Computed values

| Compound | Symmetry | System | Functional | Remark | Magnetic moment per atom [μB/atom] | measured |
|---|---|---|---|---|---|---|
| hexagonal dirubidium hexafluoromanganate | - | spins alternating (0001) planes | DFT (r2SCAN) | - | 0.0 | - |
| Sn2CrO6 | P42/mnm, tetragonal | -1.6% uniaxial strain along [110] | hybrid DFT (HSE06) | - | 0.2 | - |
| CuWBa2O6 | I4/mmm, tetragonal | +2% biaxial strain in the (001) plane, other dimensions held | BEEF-vdW | - | 0.1 | - |
| L21 Co2MnGe | - | -2% biaxial strain in the (111) plane | HISS | - | 1.9 | unstrained Co2MnGe (Fm-3m): saturation moment per atom = 1.232 μB |
| Co3B2 | Imma, orthorhombic | on the lattice of Ir3B2 | DFT (r2SCAN) | - | 0.6 | - |
| CePd2Al3In5 | Cm | +1.5% biaxial strain in the (100) plane | hybrid DFT (HSE06) | - | 0.1 | - |
| PbSnFe | Ima2, orthorhombic | spins alternating (001) planes | r²SCAN+rVV10 | - | 0.0 | - |
| FeY2C | Immm, orthorhombic | spins ferromagnetic | DFT (PBEsol) | - | 0.2 | - |
| oxygen (O) | P42/mnm, tetragonal | at 8 GPa | DFT (LDA) | - | 0.9 | - |
| Ni2TaZrSi4 | P4mm, tetragonal | - | BLYP | - | 0.0 | - |
| BaTi2AlO6 | Cm | -1% uniaxial strain along [001] | hybrid DFT (HSE06) | - | 0.1 | - |
| FeSb2O6 | P-31m | - | DFT (r2SCAN) | - | 0.5 | - |
| MnZrO4 | P21/c, monoclinic | on the lattice of TiMnO4 | hybrid DFT (HSE06) | - | 0.0 | - |
| β-uranium(V,VI) oxide | - | - | BEEF-vdW | - | 0.2 | - |
| FeBr3 | R-3 | - | LDA+U | - | 0.0 | - |
| Mn2Fe3Pt2Ni3 | P4/mmm | - | N12 | not the ground state | 1.7 | - |
| Cr5InS8 | C2/m, monoclinic | - | DFT (PBEsol) | - | 1.1 | - |
| PtMn2Cr | Fm-3m, cubic | - | LDA (VWN) | doubtful | 1.3 | - |
| LiNi5 | R32 | - | DFT (r2SCAN) | - | 0.5 | - |
| TbNaTe2 | R-3m, rhombohedral | - | PBEsol+SOC | - | 1.5 | - |
| SnAu2Mn | Fm-3m, cubic | +0.75% uniaxial strain along [111] | DFT (PBEsol) | - | 1.0 | - |
| TiHfBr6 | Fm-3m, cubic | - | DFT (LDA) | not the ground state | 0.2 | - |
| GaMnVC | P-6m2, hexagonal | - | rev-vdW-DF2 | - | 0.3 | - |
| CoFeTa10 | I4/mmm, tetragonal | - | vdW-DF2 | - | 0.0 | - |
| Ni3Pt4Ir | I4/mmm, tetragonal | - | r²SCAN+rVV10 | - | 0.5 | - |
| CoIr2Fe | Pmmn, orthorhombic | +1% biaxial strain in the (001) plane | MS-B86bl | - | 0.9 | - |
| Ni5S | P-1, triclinic | on the lattice of Pd5S | mBEEF | doubtful: the cells may differ in a second way, such as a distortion that only some of them made, so their differences needn't come from the stated change | 0.6 | - |
| PrAg3Sb2 | P-3m1 | - | mTASK | - | 0.4 | - |
| GaCrB2O6 | R-3, rhombohedral | spins up-up-down | DSH | - | 0.1 | - |
| Co8W | I4/mmm, tetragonal | - | PBEsol+SOC | - | 1.0 | - |
| Co3NiCa4 | Pmm2, orthorhombic | - | DFT (PBEsol) | - | 0.3 | - |
| AlFeRu2 | Fm-3m, cubic | spins up-up-down-down | hybrid DFT (HSE06) | - | 0.1 | - |